Computed values

WC gives TaW2MoN4 in P3m1 (remark: doubtful: it includes the strain energy of another functional's geometry) a formation energy from the elements of -0.83 eV/atom.

PBE predicts that Ti8Mn4Be3Os in Pm-3m has a formation energy from the elements of -0.27 eV/atom.

MACE-MPA-0+D3(BJ) (machine-learned potential) gives Sr2ZrPbO6 in Fm-3m a formation energy from the elements of -2.65 eV/atom.

PBE gives 3C-SiC in F-43m (remark: doubtful: it includes the strain energy of another functional's geometry) a formation energy from the elements of -0.23 eV/atom. Measurements on it find a formation enthalpy of -65.3 kJ/mol, or -0.338 eV/atom (β, cubic, 298 K).

revPBE gives YVO4 in I41/amd (remark: doubtful: it includes the strain energy of another functional's geometry) a formation energy from the elements of -2.92 eV/atom.

PBE predicts that Cd4TeSe3 in P-43m has a formation energy from the elements of -0.58 eV/atom.

PBEsol predicts that Ru2Co3AgAl6 in P-3m1 (remark: doubtful: it includes the strain energy of another functional's geometry) has a formation energy from the elements of -0.47 eV/atom.

PBE gives Li4SeSO8 in P-1 (remark: doubtful: it includes the strain energy of another functional's geometry) a formation energy from the elements of -1.47 eV/atom.

LDA gives an ultrathin sheet of VSnS4 in P2/m (number of layers: 1) (remark: doubtful: it includes the strain energy of another functional's geometry) a formation energy from the elements of -0.65 eV/atom.

SevenNet-0 (machine-learned potential) gives ordered In0.6Ga0.2Al0.2P in Imm2 a formation energy from the elements of -0.33 eV/atom.

PET-OMat-S (machine-learned potential) gives ordered PbS0.6Se0.4 in R-3m a formation energy from the elements of -0.56 eV/atom.

MACE-MPA-0 (machine-learned potential) gives ordered Bi2S1.5Te1.5 in Cm a formation energy from the elements of -0.29 eV/atom.

LDA predicts that Ti2NCl in P-6m2 (remark: doubtful: it includes the strain energy of another functional's geometry) has a formation energy from the elements of -1.57 eV/atom.

PET-OMat-S (machine-learned potential) predicts that MgGeSi2N4 in I-4 has a formation energy from the elements of -0.69 eV/atom.

AM05 predicts that ordered Ge1.5Sn1.5N4 in P-6 (remark: doubtful: it includes the strain energy of another functional's geometry) has a formation energy from the elements of 0.16 eV/atom.

optB88-vdW gives La2InScO6 in R3 a formation energy from the elements of -3.35 eV/atom.

PW91 gives AgInTe2 in R3m (remark: doubtful: it includes the strain energy of another functional's geometry) a formation energy from the elements of -0.23 eV/atom. In the lab, AgInTe2 (I-42d) shows a formation enthalpy of -115.1 kJ/mol (powder, 298 K, solid-state EMF at 420-489 K).

r2SCAN predicts that Cd4HgS5 in R3m has a formation energy from the elements of -0.67 eV/atom.

PBE predicts that ordered Sc0.5In0.5N in P4/mmm (remark: doubtful: it includes the strain energy of another functional's geometry) has a formation energy from the elements of -0.73 eV/atom.

LDA predicts that H4MnO2BrCl in Cm (remark: not the ground state; doubtful: it includes the strain energy of another functional's geometry) has a formation energy from the elements of -1.26 eV/atom.

PBE gives GeSn2N4 in Pm (remark: doubtful: it includes the strain energy of another functional's geometry) a formation energy from the elements of 0.26 eV/atom.

rev-vdW-DF2 predicts that ordered WS1.25Te0.75 in P3m1 has a formation energy from the elements of -0.55 eV/atom.

PBEsol predicts that anatase IrO2 in I41/amd has a formation energy from the elements of -0.58 eV/atom. Experimentally, IrO2 (P42/mnm) has a formation enthalpy of -57.4 kcal/mol (298 K).

PET-OMAD-S (machine-learned potential) gives Ta2AsP in Imm2 a formation energy from the elements of -0.81 eV/atom.